## Pd (Fm-3m, #225)
GGA-PBEsol results
density of states within about 0.2 eV of the Fermi level: 2.126 states/eV per atom
mean Fermi velocity: 2.970 10⁵ m/s
Drude plasma energy (mean over directions): 7.491 eV
resistivity times mean free path, ρλ (mean over directions): 4.027 10⁻¹⁶ Ω m²
lab value: plasma energy = 5.46 eV (Drude fit by eye to infrared optical constants)

## GeCSi6 (R3, #146), -2% equibiaxial strain in (0001)
r²SCAN results
density of states within about 0.2 eV of the Fermi level: 0.131 states/eV per atom
energy relative to the unstrained cell: 8.834 meV/atom
mean in-plane stress, positive in tension: -4.256 GPa

## Ag4CuAl5 (P-6m2), +3.38% shear strain between [11-20] and [0001]
GGA-PBE results
density of states within about 0.2 eV of the Fermi level: 0.265 states/eV per atom

## Na6ZnGe2 (C2/m, #12)
optB88-vdW results
density of states within about 0.2 eV of the Fermi level: 0.084 states/eV per atom

## stage-1 LiC6, -1.5% equibiaxial strain in (0001)
GFN1-xTB (tight binding) results
density of states within about 0.2 eV of the Fermi level: 0.182 states/eV per atom
energy relative to the unstrained cell: 14.42 meV/atom
mean in-plane stress, positive in tension: -18.72 GPa

## MoReS2Te2 (P-6m2)
r2SCAN+D3(BJ)-ATM+SOC results
density of states within about 0.2 eV of the Fermi level: 0.299 states/eV per atom

## VTaO4 (Cmmm, #65), pressure: 10 GPa
PW91 results
density of states within about 0.2 eV of the Fermi level: 0.540 states/eV per atom
spin polarisation near the Fermi level: 93.47 %
largest spin moment on one atom: 1.724 μB

## PdNb2S6, 2D sheet, both in-plane lattice constants changed by +1%
GGA-PBEsol results
density of states within about 0.2 eV of the Fermi level: 0.156 states/eV per atom
energy relative to the unstrained cell: 1.960 meV/atom
mean in-plane stress, positive in tension: 1.138 N/m

## YScPb (I4/mmm, #139), keeping the YScGe lattice
r²SCAN results
density of states within about 0.2 eV of the Fermi level: 1.085 states/eV per atom

## ZrTiSe4 (P-4m2)
GGA-PBEsol results
remark: doubtful
density of states within about 0.2 eV of the Fermi level: 0.133 states/eV per atom

## HfTaSn2S8, sheet
LDA results
density of states within about 0.2 eV of the Fermi level: 0.140 states/eV per atom

## MoRu2Al (Fm-3m, #225), keeping the TaRu2Al lattice
GGA-PBE results
density of states within about 0.2 eV of the Fermi level: 1.036 states/eV per atom
mean Fermi velocity: 2.258 10⁵ m/s